Simulation summary

compound, space group, functional, remark, V/N [A^3/atom], measured
body-centered cubic V, -, r2SCAN, -, 13, volume 13.94 Å³/atom (diffraction)
fcc Ir, -, PBE, -, 15, volume 14.15 Å³/atom (diffraction)
KLiTaNbO6, "R3, no. 146", PBE, -, 13, -
Sn2Si3GeN8, "Pm, no. 6", r2SCAN, -, 12, -
Mg4AlIn3, R-3m, LDA, -, 21, -
Ta2Nb3WC6, "C2/m, no. 12", PBEsol, -, 11, -
HfSi3O8, "Immm, no. 71", SevenNet-l3i5 (machine-learned potential), -, 9, -
ordered Ge0.5Si0.5O2, "Cmmm, no. 65", MACE-MPA-0+D3(BJ) (machine-learned potential), -, 9, -
InAl3P2Sb2, "Pmm2, no. 25", PBE, -, 27, -
Fe2CoNi, Pmma, PET-OMat-S (machine-learned potential), doubtful: it relaxed to a cell whose proportions differ from the given one's by over 8%, 11, -
ordered InSb0.75As0.25, "P-43m, no. 215", PET-OMat-S (machine-learned potential), -, 35, -
VSe, P63/mmc, PBEsol, -, 17, volume 16.59 Å³/atom (diffraction)
InGaO3, R-3, MACE-MPA-0 (machine-learned potential), -, 12, InGaO3 (P63/mmc): volume 11.42 Å³/atom (diffraction)
Ag2CuSn, "Pmmn, no. 59", PET-MAD-S 1.6 (machine-learned potential), -, 17, -
rhombohedral LaFeO3, -, r2SCAN, doubtful, 12, LaFeO3 (Pnma): volume 12.11 Å³/atom (diffraction)
Hf2TiZr3N4, "Cm, no. 8", PBEsol, -, 14, -